Computed values

| Compound | Symmetry | System | lab value | Functional | Remark | Calculated E_gap [eV] |
|---|---|---|---|---|---|---|
| CdCl2-type CoCl₂ | - | sheet, 4-layer | CoCl2 (R-3m): band gap = 3.9 eV (film, 1 layer, scanning tunnelling spectroscopy at low temperature) | PBEsol0 | - | 4.8 |
| AlB₃P₄ | P4̄3m, #215 | - | - | LDA | - | 0.8 |
| AlBP₂ | R3m, #160 | - | - | HSE06@PBE | - | 1.3 |
| ordered In₀.₂₅Ga₀.₇₅Se | Cm, #8 | sheet, 2-layer | - | HSE06@PBE | - | 2.1 |
| antifluorite Rb₂S (111) surface | - | 18.1 Å thin film | - | GGA-PBE | - | 1.8 |
| Lu2S3 | R-3c | (0001) surface, 9.0 Å film | bulk Lu2S3 (corundum, R-3c): band gap = 3.18 eV | AM05 | - | 2.4 |
| ordered Ta₀.₂₅Nb₀.₇₅Se₂ | - | sheet | - | GGA-PBEsol | - | 0.0 |
| rhombohedral In₂O₃ (0001) surface | - | 9.7 Å thin film | bulk In2O3 (corundum type, R-3c): band gap = 3.0 eV (approximate) | HSE | - | 2.9 |
| ordered HfSi₀.₅Ge₀.₅O₄ | P1̄, #2 | - | - | GGA-PBE | - | 2.7 |
| scheelite-type NaO₄I (001) surface | - | 5.9 Å thin film | - | r²SCAN | doubtful | 3.1 |
| TiIn | P4/mmm | (110) surface, 6.3 Å film | - | GGA-PBE | - | 0.0 |
| ordered InAs₀.₅Sb₀.₅ (112̄0) surface | P3m1, #156 | 6.8 Å thin film | InAs0.5Sb0.5 (alloy, zinc blende, F-43m): band gap = 0.11 eV (film, 5 K, magneto-infrared transmission) | HSEsol | - | 1.3 |
| AlGaInN₃ | Cm, #8 | - | - | optB88-vdW | - | 1.3 |
| hexagonal LaCl₃ (0001) surface | P6₃/m, #176 | 6.6 Å thin film | bulk LaCl3 (P63/m): band gap = 7.0 eV | r²SCAN | - | 4.0 |
| wurtzite InP (112̄0) surface | P6₃mc, #186 | 10.4 Å thin film | InP (P63mc): band gap = 1.42 eV (nanostructure, 300 K, photoluminescence) | r2SCAN+SOC | - | 1.7 |
| Pb₂TlCsBr₆ | Pmn2₁, #31 | - | - | r²SCAN | - | 3.2 |
| MoCrO₆ | P2₁/m, #11 | - | - | r2SCAN+rVV10 | - | 1.4 |
| La2Ni2Ga3Al | Cmmm | (100) surface, 4.2 Å film | - | r²SCAN | - | 0.0 |
| Au₆AsPS₆ | R3, #146 | - | - | HSE06@PBE | - | 2.1 |
| ZrWGe2Si2 | Amm2 | (010) surface, 9.5 Å film | - | PW91 | - | 0.0 |
| ordered Ba₀.₂Sr₀.₈ (101̄1) surface | R3̄m, #166 | 10.9 Å thin film | - | r²SCAN | - | 0.0 |
| GeSi3 | P3m1 | (11-20) surface, 7.7 Å film, hydrogen-capped | - | GGA-PBEsol | - | 1.6 |
| AlIn₂As₂Sb (010) surface | Imm2, #44 | 8.6 Å thin film | - | HSE | doubtful: the k-points may have missed a band edge, or a crossing of bands | 1.4 |
| zinc-blende GeC | - | - | - | PBE0 | - | 3.3 |